magnesite (MgCO3) was studied in PET-MAD (a learned potential that was trained on r2SCAN), at its own relaxed structure and not DFT's, where its formation energy equals -2.21 eV/atom. Experiment gives MgCO3 (R-3c) a formation enthalpy of -2.274 eV/atom (298 K).

Within BLYP, K2WO4 in No. 12 is found to have a formation energy of -2.39 eV/atom. Measurements on it find a formation enthalpy of -1582 kJ/mol, or -2.342 eV/atom (298.15 K, assessed thermochemical value).

Within r2SCANh, Cs2CrO4 in No. 62 is found to have a formation energy of -2.07 eV/atom. Experiment gives it a formation enthalpy of -341.57 kcal/mol (298 K).

Within r2SCAN+D3, LuSi in Cmcm is found to have a formation energy of -0.89 eV/atom.

EuB6 in No. 221 was studied in DFT-PBE, where its formation energy equals -0.48 eV/atom.

L12 Ni3Al was studied in AM05, where its formation energy equals -0.44 eV/atom. As measured, it has a formation enthalpy of -36.6 kcal/mol (L1_2).

Within AM05, tetragonal CsPb2Br5 in I4/mcm is found to have a formation energy of -1.13 eV/atom.

Pr3Ga3Ge2O10S3 in P-62c was studied in HSE06+D3, where its formation energy equals -2.30 eV/atom.